Computed values

Task: estimate the r2SCANh result for N (space group P-1) (-1.5% uniaxial strain along [010]).
Answer: calculated smallest direct gap 8.707 eV
In experiments on N2 (Pa-3), the optical gap is 8.5 eV (film, 6 K, VUV absorption).

Task: estimate the PBEsol result for the zinc molybdenum nitride ZnMoN2 (space group #187).
Answer: volume 10 Å³ per atom

Task: estimate the r2SCAN result for intermetallic NiZn2In (space group #194).
Answer: formation energy -0.1 eV per atom

Task: estimate the r2SCAN result for Li8Se3SO16 (space group #3).
Answer: formation energy -1.6 eV per atom

Task: estimate the HSEsol result for the lead cadmium tin telluride PbCdSnTe3 (space group #156) (biaxial ε∥ = +3.6%, (0001) plane).
Answer: calculated smallest direct gap 0.813 eV

Task: estimate the r2SCAN+D3(BJ) result for C6H6IP (space group #11).
Answer: hole mass (harmonic mean over directions) 2.985 m_e

Q: What does WC give for Ag4Au5Mn (space group P2/m) (remark: not the ground state)?
A: The density of states within about 0.2 eV of the Fermi level is 0.331 states/eV per atom, the spin polarisation near the Fermi level is -20.51 % and the largest spin moment on one atom is 4.042 μB.

Q: What does PBEsol give for the beryllium mercury zinc sulfide Be3Hg2Zn3S8 (space group #156)?
A: The calculated smallest direct gap is 1.063 eV.

Task: estimate the PBEsol result for intermetallic MnPd11 (space group #71) (biaxial ε∥ = -1.6%, (001) plane) (remark: not the ground state).
Answer: lattice constant a 3.803 Å, lattice constant b 7.622 Å, lattice constant c 11.87 Å, density 11.84 g/cm³, mean distance to the nearest neighbour 2.681 Å and shortest distance from Pd to its first shell of neighbours 2.654 Å

Task: estimate the SCAN result for the barium yttrium zirconium oxide Ba2YZrO6 (space group #12) (biaxial ε∥ = +2.25%, (010) plane).
Answer: density of states within about 0.2 eV of the Fermi level 0.978 states/eV per atom

Task: estimate the r2SCAN result for the nickel platinum silicide Ni5PtSi3 (space group #38).
Answer: volume 12 Å³ per atom

Task: estimate the BLYP+D3(BJ) result for BaP2O4H4 (space group Ccce) (remark: doubtful: it relaxed to a cell whose proportions differ from the given one's by over 8%).
Answer: volume 12 Å³ per atom
In the lab, BaP2O4H4 (Ccce) shows a volume of 13.64 Å³/atom (296 K, diffraction).

Task: estimate the MACE-MPA-0 (machine-learned potential) result for rhombohedral boron subnitride B13N2.
Answer: formation energy -0.3 eV per atom

Task: estimate the PBEsol result for RaAs2O6 (space group #162).
Answer: mean electron effective mass 0.40 electron masses

Task: estimate the LDA result for intermetallic Ba2IrCuIn4 (space group #38).
Answer: density of states within about 0.2 eV of the Fermi level 0.548 states/eV per atom

Task: estimate the r2SCAN result for In3Ga3NP4As (space group #1) (biaxial ε∥ = +1.5%, (010) plane).
Answer: volume 22 Å³ per atom